Calculated properties

At the PBEsol+D3 level, CdZnSe2 (P-4m2) shows a calculated E$_{gap}$ of 0.82 eV. In experiments on CdZnSe2 (alloy, F-43m), the band gap is 2.1 eV (experimental value quoted from Adachi's 2009 compilation).